First-principles data

With revPBE+D3(BJ), we obtain for orthorhombic In1 Li3 Se2 [Cmme] a calculated Eg of 0.0 eV. With r²SCAN, we obtain for Ga3AlP2Sb2 [Amm2] a calculated Eg of 0.6 eV. As measured, unstrained AlN (zincblende, F-43m) has a band gap of 5.4 eV (298 K). Calculations on AlN [F-43m] (+1% uniaxial strain along [001]) with PBE0+D4 yield a calculated Eg of 5.2 eV. Calculations on cubic ordered AlSb0.75As0.25 [P-43m] with HSE06 yield a calculated Eg of 1.4 eV. Calculations on monoclinic Ge1 O4 Sn2 Zn1 [Cm] (pressure: 8 GPa) with GW (G₀W₀@PBEsol) yield a calculated Eg of 1.7 eV. With r²SCAN, we obtain for cubic Cd1 Tm1 [Pm-3m] (in the unit cell of TmZn) a calculated Eg of 0.0 eV. With WC, we obtain for Sc2InGaO6 [P-3m1] (+1.5% uniaxial strain along [0001], other dimensions held) a calculated Eg of 1.9 eV. With HSEsol, we obtain for monoclinic Cr1 Mo1 O5 S1 [Pm] ((001) biaxial strain, ε = -1%) a calculated Eg of 2.1 eV. Calculations on NaInSe2 [R-3m] (+2.4% uniaxial strain along [1-100]) with revPBE+D3(BJ) yield a calculated Eg of 1.1 eV. With rev-vdW-DF2, we obtain for LiSn2B4 [Amm2] (on the lattice of LiSn2C4) a calculated Eg of 0.0 eV. Experimentally, Zn0.25Cd0.75O (alloy, Fm-3m) has an optical gap of 2.8 eV. With PBE+U, we obtain for cubic ordered Zn0.25Cd0.75O [P-43m] a calculated Eg of 0.0 eV. In experiments on unstrained Ag5 Cl2 P1 S4 (Amm2), the band gap is 2.71 eV (powder, UV-vis-NIR diffuse reflectance). Calculations on orthorhombic Ag5 Cl2 P1 S4 [Amm2] (+3% axial strain in the [001] direction) with PBE+D3 yield a calculated Eg of 1.4 eV.